Calculated properties

ilmenite zinc tin trioxide, (0001) in-plane biaxial strain of +1.5%, no out-of-plane cell relaxation
functional: DFT-PBEsol
remark: without LO-TO splitting
highest optical phonon frequency at Γ: 579 cm-1

Ag-Cu-Sn compound Ag2CuSn (Pm, #6), (001) in-plane biaxial strain of +2.4%, no out-of-plane cell relaxation
functional: DFT-PBEsol
calculated E_g: 0.00 eV

FeB-type lanthanum monosilicide, under 3 GPa pressure
functional: DFT-PBEsol
maximum first-shell La–neighbour separation r_max: 3.224 Å
relative change in volume ΔV/V_0: -3.744 %

palladium nickel germanide (PdNi3Ge4) (Pm, #6), -1.5% strain applied along the [001] axis
functional: SevenNet-0 (machine-learned potential)
total energy per atom referenced to zero strain: 0.574 meV/atom
applied uniaxial stress (σ > 0 for tension): -0.855 GPa

gallium aluminum arsenide (Ga2AlAs3) (I-4m2, #119)
functional: GFN1-xTB (tight binding)
stiffness matrix element C44: 37.10 GPa

wurtzite SiGe (P63mc), -1.2% uniaxial strain along [11-20]
functional: BLYP
calculated min. direct gap: 0.328 eV

tantalum(IV) telluride (TaTe2), two-dimensional crystal
functional: DFT (LDA)
electronic DOS in a window of about ±0.2 eV centered on the Fermi energy: 0.723 states/eV per atom

GeBiSbTe4, two-dimensional crystal, -2% in-plane biaxial strain
functional: DFT-PBE
calculated min. direct gap: 0.692 eV

titanium niobium tantalum carbide (TiNb2TaC4) (P2/m, #10), +4.5% strain applied along the [100] axis
functional: DFT-PBE
mean atomic volume: 11.3 Å³/atom

Ru-Pt-Ni compound RuPt2Ni (P4/mmm, #123), under uniaxial strain of -3.6% in the [110] direction, other dimensions fixed
functional: SCAN
remark: doubtful
avg. Fermi velocity v_F: 3.163 10⁵ m/s

SnSiO4 (Cmmm), -0.5% biaxial strain in the (001) plane
functional: DFT-PBEsol
lattice constant a: 6.247 Å
unit-cell parameter b: 6.404 Å
c: 2.967 Å
density: 5.899 g/cm³
average nearest-neighbor distance: 1.839 Å
shortest Si–X distance (X in the first shell): 1.761 Å

NbTaAgLiO6 (R3, #146), +1% strain applied along the [1-100] axis
functional: HSE06@PBE
calculated E_g: 4.03 eV

Cu-Au-Al compound Cu2AuAl (Fm-3m, #225)
functional: PET-OMat-S (machine-learned potential)
remark: without LO-TO splitting
highest optical phonon frequency at Γ: 225 cm-1

Nb2CN (P4/mmm, #123)
functional: DFT-PBE
density: 7.976 g/cm³
average nearest-neighbor distance: 2.224 Å

HfVS2Se2, two-dimensional crystal
functional: DFT-PBE
electron spin polarization in an energy window around E_F: 83.09 %
largest single-site spin moment (m_max): 1.167 μ_B

ZrSiCSn (P3m1, #156)
functional: DFT-PBEsol
electronic DOS in a window of about ±0.4 eV centered on the Fermi energy: 0.592 states/eV per atom

V-Zn compound VZn3 (Pm-3m, #221)
functional: DFT (LDA)
mean atomic volume: 12.9 Å³/atom
expt.: volume = 14.24 Å³/atom (diffraction)

La2Y2Lu2O9 (P3m1), -1.2% uniaxial strain along [0001]
functional: DFT-r2SCAN
average Poisson strain: 0.312 %

MgHgS2 (R3m), +3% biaxial strain in the (0001) plane
functional: DFT-r2SCAN
calculated min. direct gap: 0.984 eV

strontium nickel germanide (SrNi2Ge2) (I4/mmm, #139)
functional: CHGNet 0.3.0 (machine-learned potential)
mean atomic volume: 17.8 Å³/atom

HfRh3 (Pm-3m), at 12 GPa
functional: SCAN
calculated E_g: 0.00 eV
expt.: HfRh3 (Cu3Au type, Pm-3m) at ambient pressure: band gap = 0 eV (a metal, no gap)

Sc-Nb-V-Mo compound ScNbVMo (Pm, #6)
functional: PET-OMAD-S (machine-learned potential)
ΔE_f: 0.13 eV/atom

hafnium zirconium chromium nitride (HfZrCrN3) (P3m1, #156), fixed HfZrTiN3 cell
functional: DFT (LDA)
magnetic moment per atom: 0.37 μB/atom

Pr2O3 (P6/mmm)
functional: DFT-PBEsol
magnetic moment per atom: 0.79 μB/atom

SrMn2As2 (P-3m1), on the lattice of SrMn2P2
functional: DFT-PBEsol
electronic DOS in a window of about ±0.2 eV centered on the Fermi energy: 0.669 states/eV per atom
electron spin polarization in an energy window around E_F: 26.70 %
largest single-site spin moment (m_max): 1.894 μ_B
expt.: unstrained SrMn2As2 (trigonal CaAl2Si2-type, P-3m1): ordered moment = 3.6 μB (for Mn, neutron diffraction)

Bi3SbTe6, two-dimensional crystal, +1.5% in-plane biaxial strain
functional: MACE-MPA-0+D3(BJ) (machine-learned potential)
total energy per atom referenced to zero strain: 3.084 meV/atom
avg. in-plane σ_2D (tension > 0): 0.972 N/m

HfSi7C8 (Pm, #6)
functional: HSE06@PBE
calculated min. direct gap: 2.794 eV

potassium lithium tantalum oxide (KLiTa2O6) (C2, #5), +1% equibiaxial strain in (010)
functional: DFT-PBEsol
mean atomic volume: 14.0 Å³/atom

GeBi2Sb2Te7 (P3m1, #156), +3% equibiaxial strain in (0001)
functional: HSE06@PBE
remark: doubtful: the step to a band edge, which was taken from another method's bands, may not hold here
calculated min. direct gap: 0.298 eV

Pt5Se4 (P21/c)
functional: GFN1-xTB (tight binding)
electronic DOS in a window of about ±0.4 eV centered on the Fermi energy: 0.434 states/eV per atom

NaCsHI (P4mm, #99)
functional: DFT-r2SCAN
mean atomic volume: 37.2 Å³/atom

Mn2SSe (P4mm, #99), +0.5% equibiaxial strain in (001)
functional: rVV10
lattice constant a: 3.993 Å
c: 5.268 Å
density: 4.366 g/cm³
average nearest-neighbor distance: 2.394 Å
shortest Se–X distance (X in the first shell): 2.493 Å
maximum first-shell Se–neighbour separation r_max: 2.493 Å